Simulation summary

AM05 predicts that tetragonal In1 Ru1 Sc2 [#123] (at 1.5 GPa) has a calculated band gap of 0.0 eV.

r2SCAN+D4 predicts that tetragonal C1 Ga2 S1 [#122] (-3.6% biaxial strain in the (100) plane) has a calculated band gap of 1.7 eV.

PET-OMat-S (machine-learned potential) gives monoclinic C2 Nb1 Ta2 W1 [#6] a lowest optical phonon at the zone centre (negative if imaginary) of 112.7 cm⁻¹.

BEEF-vdW gives orthorhombic Ba1 Sb2 Sn1 Zn1 [#36] a density of states within about 0.2 eV of the Fermi level of 0.115 states/eV per atom.

MACE-MPA-0 (machine-learned potential) predicts that L12 AuCu₃ [#221] (remark: without LO-TO splitting) has a highest zone-center phonon frequency of 202 cm-1.

SevenNet-0 (machine-learned potential) gives tetragonal H4 La2 S2 Sr1 [#139] a lowest optical phonon at the zone centre (negative if imaginary) of 59.01 cm⁻¹.

TASK gives MgLi2SnTe4 [I-4] (at 3 GPa) a calculated smallest direct gap of 2.368 eV.

r2SCAN meta-GGA gives orthorhombic Al2 Co2 Ga1 Si1 [#74] a calculated band gap of 0.0 eV.

DFT-LDA gives rhombohedral N8 Si5 Zr1 [#166] (on the lattice of ZrGe5N8) a calculated smallest direct gap of 1.047 eV.

r2SCAN+SOC gives orthorhombic B4 Hf1 Sc1 [#71] a formation energy of -1.0 eV/atom.

DFT (PBEsol) predicts that ScTi [P-6m2] (1 + 1 superlattice) has a formation energy of 0.1 eV/atom.

r2SCAN meta-GGA gives CsVTeSe2 [P-1] a calculated band gap of 0.0 eV.

HSE06+BSE gives RbAsCl3F [P1] (-4.5% biaxial strain in the (001) plane, other dimensions held) a binding energy of the lowest direct exciton of 1.502 eV, an energy of the lowest bright exciton of 3.227 eV and a refractive index at 589 nm with excitons of 1.975.

Measurements on unstrained In (I4/mmm) find a volume of 25.49 Å³/atom (diffraction). DFT (PBEsol) predicts that tetragonal indium [#139] (-1.5% biaxial strain in the (100) plane) has a volume of 25 Å³/atom.

r2SCAN meta-GGA gives tetragonal Ba1 In2 O4 [#141] (on the lattice of BaAu2O4) (remark: without LO-TO splitting) a highest zone-center phonon frequency of 618 cm-1.

r2SCAN meta-GGA gives rhombohedral Ge1 Si13 [#160] a lowest optical phonon at the zone centre (negative if imaginary) of 61.67 cm⁻¹, a mean lattice thermal conductivity at 300 K of 79.05 W/(m K), a lattice thermal conductivity across the c axis at 300 K of 93.32 W/(m K), a lattice thermal conductivity along the c axis at 300 K of 50.50 W/(m K) and a mean lattice thermal conductivity at 300 K with a single isotope of each element of 86.38 W/(m K).